Computed values

compound & symmetry & case & experiment & functional & remark & result \\
\hline
As$_2$Te$_3$ & - & ultrathin sheet, +2.4% biaxial strain in its plane & - & GGA-PBE & - & average electron effective mass 0.10 m_0 \\
WReS$_4$ & - & ultrathin sheet, -2% uniaxial strain in its plane, at right angles to a shortest lattice vector & - & DFT-LDA & - & a 3.083 Å; b lattice parameter 5.305 Å; avg. NN distance r$_{NN}$ 2.364 Å; geometric thickness (center to center of the outermost atoms) 3.290 Å; min. S–1NN distance 2.345 Å; longest S bond length in the first coordination shell 2.406 Å \\
BiSbSeTe$_2$ & - & ultrathin sheet & - & HSEsol & - & valence band maximum below the vacuum level 5.62 eV \\
HfZrCN & #156 & - & - & GGA-PBEsol & - & N(E) within ~0.2 eV of E$_F$ 0.315 states/eV per atom; ⟨v$_F$⟩ 5.113 10⁵ m/s; Hill-averaged shear modulus G$_H$ 158.6 GPa; isotropic Young's modulus in the Voigt–Reuss–Hill (VRH) scheme 393.4 GPa; single-crystal elastic constant C11 483.9 GPa; single-crystal elastic constant C12 154.4 GPa \\
Rb$_4$PtPd & #166 & - & - & GGA-PBEsol & - & frequency of the lowest Γ-point optical mode (negative values denote imaginary frequencies) 32.67 1/cm \\
Ti$_2$Pt$_2$SSe$_7$ & #156 & - & - & GFN1-xTB (tight binding) & doubtful: it relaxed to a cell whose proportions differ from the given one's by over 8% & V/N 18.6 Å^3/atom \\
Co$_4$NiAl$_5$ & #83 & - & - & MEAM (force field) & - & frequency of the lowest Γ-point optical mode (negative values denote imaginary frequencies) 95.89 1/cm \\
HfC & #160 & +2.4% biaxial strain in the (11-20) plane, other dimensions held & - & GGA-PBEsol & - & total energy per atom referenced to zero strain 18.06 meV/atom; half-trace of the in-plane stress tensor (compression negative) 7.535 GPa \\
Mo$_4$S$_7$Se & #8 & +1% uniaxial strain along [010] & - & PBE+D3(BJ) & - & total energy per atom referenced to zero strain 1.014 meV/atom; uniaxial stress σ (positive in tension) 2.021 GPa \\
BAlP$_2$ & #115 & - & - & HSE & - & computed direct band gap 1.590 eV \\
LiCd & #227 & on the lattice of LiAl & - & r²SCAN & - & frequency of the lowest Γ-point optical mode (negative values denote imaginary frequencies) 151.6 1/cm \\
TaMoC$_2$ & #44 & - & - & SevenNet-0 (machine-learned potential) & - & V/N 11.1 Å^3/atom \\
2H-SnS2 & P-3m1 & - & smallest direct gap 2.88 eV (optical measurement) & HSE06@PBE & - & computed direct band gap 2.594 eV \\
BiSbI$_6$ & - & ultrathin sheet, +0.8% biaxial strain in its plane & - & SevenNet-l3i5+D3(BJ) (machine-learned potential) & - & total energy per atom referenced to zero strain 0.457 meV/atom; mean normal membrane stress (tension positive) 0.146 N/m \\
8H-ZnS & - & +1% biaxial strain in the (10-10) plane & unstrained ZnS (8H, P63mc): band gap 3.83 eV & PBEsol+D3 & - & computed direct band gap 2.292 eV \\
SbBN2 & R3 & - & - & PBE+D3(BJ) & - & average electron effective mass 1.24 m_0 \\
rutile TiO$_2$ & - & - & volume 10.39 Å³/atom (diffraction) & GGA-PBEsol & - & V/N 10.4 Å^3/atom \\
hexagonal close-packed Al & - & -2.4% biaxial strain in the (0001) plane & unstrained Al (Fm-3m): band gap 0 eV (a metal, no gap) & SCAN & - & computed E$_{gap}$ 0.00 eV \\
cubic CdSe & #216 & - & CdSe (F-43m): Young's modulus 53 GPa (film, on GaSb (211)B substrate, nanoindentation); CdSe (P63mc): shear modulus 15.3 GPa & GGA-PBE & - & Hill-averaged shear modulus G$_H$ 14.91 GPa; isotropic Young's modulus in the Voigt–Reuss–Hill (VRH) scheme 40.20 GPa; single-crystal elastic constant C11 55.73 GPa; single-crystal elastic constant C12 38.18 GPa; single-crystal elastic constant C44 21.27 GPa \\
Sn$_3$SiGe$_4$ & #8 & +1% biaxial strain in the (001) plane & - & WC & - & total energy per atom referenced to zero strain 1.721 meV/atom; half-trace of the in-plane stress tensor (compression negative) 0.969 GPa \\
Mg$_3$ZnO$_4$ & #221 & +1% uniaxial strain along [110], other dimensions held & - & rigid-ion Morse (force field) & - & total energy per atom referenced to zero strain 0.908 meV/atom; uniaxial stress σ (positive in tension) 3.039 GPa \\
NbCoAl$_2$ & #123 & - & - & GGA-PBEsol & - & V/N 14.1 Å^3/atom \\
LaNiHgSi & #65 & +2% biaxial strain in the (001) plane & - & GGA-PBEsol & - & N(E) within ~0.2 eV of E$_F$ 0.706 states/eV per atom \\
TiBiFe2O6 & R3 & -2.25% uniaxial strain along [0001], other dimensions held & - & GGA-PBE & not the ground state & N(E) within ~0.2 eV of E$_F$ 0.525 states/eV per atom; spin polarization around the Fermi energy -99.97 %; largest local magnetic moment (spin contribution) 4.026 Bohr magnetons \\
CaMgS2 & R-3m & - & - & GGA-PBEsol & - & single-crystal elastic constant C33 125.3 GPa; single-crystal elastic constant C44 47.47 GPa; isotropic Poisson ratio (VRH) 0.239; polycrystalline longitudinal sound velocity 6.893 km/s; polycrystalline transverse sound velocity 4.039 km/s; elastic-constant Debye temperature T$_D$ 492.9 K \\
Ga$_3$Al$_3$AsSb$_5$ & #156 & - & - & PET-OMAD-S (machine-learned potential) & - & Hill-averaged shear modulus G$_H$ 27.83 GPa; isotropic Young's modulus in the Voigt–Reuss–Hill (VRH) scheme 70.66 GPa; single-crystal elastic constant C11 92.83 GPa; single-crystal elastic constant C12 32.00 GPa; single-crystal elastic constant C13 27.57 GPa; single-crystal elastic constant C33 100.4 GPa \\
cubic perovskite BaSnO$_3$ & - & - & volume 13.87 Å³/atom (diffraction) & PET-MAD-S 1.6 (machine-learned potential) & - & V/N 14.1 Å^3/atom \\
ZrSeTe & - & sheet & - & PBEsol+SOC & - & N(E) within ~0.2 eV of E$_F$ 0.278 states/eV per atom \\
La2O3 & Pnma & - & La2O3 (A-type, P-3m1): formation enthalpy -1794 kJ/mol & GGA-PBE & - & E$_f$ -3.32 eV per atom \\
Hf$_3$ZrO$_8$ & #115 & -1.6% biaxial strain in the (100) plane & - & GGA-PBEsol & - & V/N 10.7 Å^3/atom \\
ZrTaCl$_6$ & #225 & - & - & SevenNet-0 (machine-learned potential) & - & V/N 30.3 Å^3/atom \\
Sr2ZrRuO6 & P4/mmm & at 4 GPa & - & GGA-PBE & - & (V − V$_0$)/V$_0$ -2.460 % \\